r2SCAN+rVV10 run on Ti2NbCu in P4/nmm finished: mass per unit volume = 6.66 g/cm^3, cohesive energy = 5.20 eV per atom, DOS(EF) = 1.10 per eV per atom
r2SCAN run on Eu2Hf2O7 (europium hafnate) in P-4m2 (remark: the magnetic order is undecided) finished: magnetization M = 1.09 Bohr magnetons per atom
a study of an altermagnet's splitting in HSE06 (with r2SCAN+rVV10's k-mesh correction) run on BeMn4Se5 in I-4 (remark: from a coarse k-mesh) finished: HSE06 mean altermagnetic band splitting = 0.037 eV
r2SCAN+rVV10 run on beta-NaFeO2-type lithium thiogallate finished: calculated band-gap energy = 3.66 eV; vs experiment: optical gap 4.02 eV (at 80 K, from a Tauc plot of absorption, on a single crystal)